Simulation summary

As measured, K3TaS4 (Pnma) has a volume of 29.71 Å³/atom (293 K, diffraction). Calculations on K3TaS4 (Pnma, no. 62) with r²SCAN+rVV10 yield a cell volume per atom of 28.6 Å^3/atom.
Experimentally, LiGaSi (F-43m) has a volume of 18.83 Å³/atom (diffraction). With r²SCAN+rVV10, we obtain for LiGaSi (F-43m) a cell volume per atom of 16.6 Å^3/atom.